Simulation summary

When Na substituting for Si in Y5Si3 (P63/mcm) (16.7% Na) is calculated with DFT-r2SCAN, the unit-cell edge length a is 8.578 Å, the c-axis length is 6.388 Å, the average nearest-neighbor distance at the 11-coordinate dopant site is 3.317 Å and the relative change in mean atomic volume is 3.558 %.

When a copper dopant on a platinum site in Zr4PtAg (P4/mmm) (1 out of 4) is calculated with DFT-r2SCAN, the unit-cell edge length a is 3.305 Å, the c-axis length is 11.31 Å, the average nearest-neighbor distance at the 8-coordinate dopant site is 2.871 Å and the relative change in mean atomic volume is -0.423 %.

When HfTiSi (P4/nmm) is calculated with DFT-r2SCAN, the unit-cell edge length a is 3.759 Å, the c-axis length is 7.263 Å, the theoretical density is 8.234 g/cm^3, the mean nearest-neighbour distance is 2.692 Å and the closest atom–atom distance is 2.658 Å.

When Li2PtAl (F-43m) is calculated with DFT-r2SCAN, the unit-cell edge length a is 6.014 Å. Experimentally, Li2PtAl (F-43m) has a = 5.996 Å (diffraction).

We ran DFT-r2SCAN on Ti3Bi (I4/mcm) and found that its unit-cell edge length a is 10.75 Å, its c-axis length is 5.310 Å, its theoretical density is 7.634 g/cm^3, its mean nearest-neighbour distance is 2.732 Å and its closest atom–atom distance is 2.655 Å.

When SrCoSi (P4/nmm) is calculated with DFT-r2SCAN, the unit-cell edge length a is 3.892 Å and the c-axis length is 9.064 Å.

We ran DFT-r2SCAN on YIr2Si2 (Cmme) and found that its unit-cell edge length a is 5.816 Å, its lattice parameter b is 5.820 Å and its c-axis length is 9.818 Å.

We ran DFT-r2SCAN on an aluminum dopant on a silicon site (11-fold site) in Ni2Si (P-62m) (1 out of 9) and found that its unit-cell edge length a is 6.401 Å, its c-axis length is 2.734 Å, its average nearest-neighbor distance at the 11-coordinate dopant site is 2.487 Å and its relative change in mean atomic volume is 0.733 %.

When Lu substituting for Ta in double perovskite Sr2AlTaO6 (Fm-3m) (1 in 4) is calculated with DFT-r2SCAN, the unit-cell edge length a is 7.865 Å, the average nearest-neighbor distance at the 6-coordinate dopant site is 2.130 Å and the relative change in mean atomic volume is 2.757 %.

We ran DFT-r2SCAN on an aluminum dopant on an iron site in Ba3Fe2SnO9 (P4/mmm) (1 out of 4) and found that its unit-cell edge length a is 4.017 Å, its c-axis length is 11.87 Å, its average nearest-neighbor distance at the 6-coordinate dopant site is 2.015 Å and its relative change in mean atomic volume is -1.054 %.

When a vanadium dopant on a zirconium site in HfZrIr6 (P4/mmm) (1 out of 4) is calculated with DFT-r2SCAN, the unit-cell edge length a is 5.557 Å, the c-axis length is 3.936 Å, the average nearest-neighbor distance at the 12-coordinate dopant site is 2.713 Å and the relative change in mean atomic volume is -1.299 %.

We ran DFT-r2SCAN on an antimony dopant on a tin site in Ti5Sn3 (P63/mcm) (1 out of 12) and found that its unit-cell edge length a is 8.041 Å, its c-axis length is 5.424 Å, its average nearest-neighbor distance at the 11-coordinate dopant site is 2.916 Å and its relative change in mean atomic volume is -0.066 %.

We ran r2SCAN+D3(BJ) on a phosphorus dopant on a sulfur site in MoSTe (Pnma) (1 out of 8) and found that its unit-cell edge length a is 13.76 Å, its lattice parameter b is 3.361 Å, its c-axis length is 5.744 Å, its average nearest-neighbor distance at the 3-coordinate dopant site is 2.382 Å and its relative change in mean atomic volume is -0.199 %.

We ran DFT-HSE06 on NaLuO2 (R-3m) and found that its unit-cell edge length a is 3.330 Å, its c-axis length is 16.53 Å, its theoretical density is 7.219 g/cm^3, its mean nearest-neighbour distance is 2.307 Å and its closest atom–atom distance is 2.243 Å. As measured, it has a = 3.352, c = 16.53 Å.

When a tin dopant on an antimony site in In4P3Sb (P1) (1 out of 4) is calculated with DFT-r2SCAN, the unit-cell edge length a is 4.219 Å, the lattice parameter b is 7.458 Å, the c-axis length is 7.495 Å, the average nearest-neighbor distance at the 4-coordinate dopant site is 2.758 Å and the relative change in mean atomic volume is -0.110 %.

When RuBiSb (P21/c) is calculated with DFT-r2SCAN, the unit-cell edge length a is 6.552 Å, the lattice parameter b is 6.842 Å, the c-axis length is 6.920 Å, the theoretical density is 10.49 g/cm^3, the mean nearest-neighbour distance is 2.672 Å and the lattice parameter β (conventional cell) is 118.2 degrees.